Calculated properties

CrC6O6 in Pnma by MS2 → calculated minimum direct energy gap 3.81 eV
iridarsenite (IrAs₂) by HSE06 → calculated minimum direct energy gap 1.63 eV
NbBr₅ in P1̄ by HSEsol → calculated minimum direct energy gap 2.64 eV
RbSn₂Br₅ in I4/mcm, structure from r2SCAN with the rVV10 vdW correction by QSGW with the vertex → calculated minimum direct energy gap 4.62 eV; vs measured: band gap 3.08 eV (powder, diffuse reflectance)
TlBiS₂ in R3̄m, structure from r2SCAN with the rVV10 vdW correction by DD-RSH-CAM → calculated minimum direct energy gap 0.68 eV; vs measured: band gap 0.4 eV
CsLaP₄O₁₂ in P2₁ by SCAN → calculated minimum direct energy gap 6.06 eV
CsSmGeSe₄ in P2₁2₁2₁ by B3LYP (remark: 4f levels left out) → calculated minimum direct energy gap 2.93 eV; vs measured: band gap 2.2 eV (orthorhombic)
beta-NaFeO2-type LiGaS₂, at the r2SCAN geometry by HLE17 → calculated minimum direct energy gap 3.71 eV; vs measured: band gap 4.15 eV (orthorhombic Pna21, single crystal, optical absorption)
IrS2 in Pnma, on the r2SCAN structure by PBE0 → calculated minimum direct energy gap 1.87 eV; vs measured: optical gap 0.9 eV (300 K, direct)
CsYZnSe₃ in Cmcm, structure from r2SCAN with the rVV10 vdW correction by LC-ωPBE → calculated minimum direct energy gap 7.79 eV; vs measured: optical gap 2.41 eV (orthorhombic, (010) face)
Rb₂CuVS₄ in Fddd, structure from r2SCAN with the rVV10 vdW correction by G0W0 from PBE → calculated minimum direct energy gap 2.81 eV
rhombohedral CsGeBr₃ in R3m, structure from r2SCAN with the rVV10 vdW correction by HISS → calculated minimum direct energy gap 1.78 eV